Benchmark for LuB2C2 (P4/mbm)

Volume: lab: 9.76 Å³/atom (diffraction) | calculated: PET-MAD-S 1.6 (machine-learned potential) 9.765 Å³/atom; DFT-PBE 9.78 Å³/atom; MACE-MPA-0 (machine-learned potential) 9.519 Å³/atom; MS-B86bl 9.768 Å³/atom; DFT (LDA) 9.225 Å³/atom; r2SCAN+rVV10 9.61 Å³/atom; DFT-PBEsol 9.48 Å³/atom; SCAN 9.617 Å³/atom; DFT-r2SCAN 9.68 Å³/atom; PET-OMat-S (machine-learned potential) 9.731 Å³/atom
Lattice constant c: lab: 3.453 Å (X-ray powder diffraction); 3.447 Å (diffraction) | calculated: DFT-r2SCAN 3.453 Å
Lattice constant a: lab: 5.321 Å (diffraction) | calculated: DFT-r2SCAN 5.307 Å